First-principles data

* MgZnW2O8 (P2): rSCAN atomic volume 10.9 Å3/atom
* Cu3AgNb4O12 (P1), under an applied pressure of 2.5 GPa: PET-OMat-S (machine-learned potential) atomic volume 11.6 Å3/atom
* C17H10FN3O2 (P-1), under an applied pressure of 1.5 GPa: r²SCAN+D3(BJ) atomic volume 8.9 Å3/atom; vs expt.: C17H10FN3O2 (P-1) at ambient pressure: volume = 10.26 Å³/atom (293 K, diffraction)
* ZnInAsSe (R3m): DFT-HSE06 atomic volume 26.0 Å3/atom
* Au6PNbS8 (P-4m2): DFT-HSE06 atomic volume 28.7 Å3/atom
* Ta5Nb3Mn4In4 (I4mm): DFT (LDA) atomic volume 16.1 Å3/atom
* K2GaH5 (P4/mmm): DFT-HSE06 (remark: doubtful: two programs disagree under PBEsol) atomic volume 15.6 Å3/atom
* TiAl3-type VPt3, (001) plane strained biaxially by +2.4%: DFT-r2SCAN (remark: doubtful) atomic volume 15.1 Å3/atom; vs expt.: unstrained VPt3 (I4/mmm): volume = 14.58 Å³/atom (diffraction)
* GeS2 (P4_12_12): DFT-PBEsol atomic volume 23.0 Å3/atom; vs expt.: GeS2 (I-42d): volume = 22.88 Å³/atom (diffraction)
* TaCo (Pnma): PET-OMat-S (machine-learned potential) atomic volume 14.4 Å3/atom
* Y4GeAsSe2 (P2/m): DFT-PBEsol atomic volume 23.8 Å3/atom
* La2Zr2S7 (Fd-3m): SevenNet-l3i5 (machine-learned potential) atomic volume 25.2 Å3/atom
* Mg5ZnSe3Te3 (P3m1), (11-20) plane strained biaxially by +1.5%: DFT-PBEsol atomic volume 29.2 Å3/atom
* GdVO4 (I41/amd), -0.8% uniaxial strain along [001]: DFT-r2SCAN atomic volume 13.7 Å3/atom; vs expt.: unstrained GdVO4 (I41/amd): volume = 13.63 Å³/atom (diffraction)
* BI3 (P63/m), at 8 GPa: HSE06+D3 atomic volume 27.0 Å3/atom
* BiNiO3 (R-3c): SevenNet-0 (machine-learned potential) atomic volume 11.4 Å3/atom
* CaMnSb2 (P4/nmm): DFT-PBEsol atomic volume 24.0 Å3/atom
* Ta4W (I4/m): DFT-PBEsol atomic volume 17.2 Å3/atom
* α-cristobalite GeO2 (P4_12_12): DFT (LDA) atomic volume 13.7 Å3/atom; vs expt.: GeO2 (P42/mnm): volume = 9.20 Å³/atom (diffraction)
* KScBi2O6 (R3): DFT-PBEsol atomic volume 14.9 Å3/atom
* AsTe (Fm-3m), +0.5% [001] uniaxial strain: HISS+SOC atomic volume 25.1 Å3/atom
* Ag2CdSnTeS2Se (Cm), +1.2% [010] uniaxial strain: DFT-PBEsol atomic volume 26.7 Å3/atom
* In3AuAl3Ge2 (P-62m), (10-10) plane strained biaxially by -2.4%: MACE-MPA-0 (machine-learned potential) atomic volume 20.7 Å3/atom
* Sb4Se3 (R-3m), -1.5% biaxial strain in the (0001) plane: rev-vdW-DF2 atomic volume 27.9 Å3/atom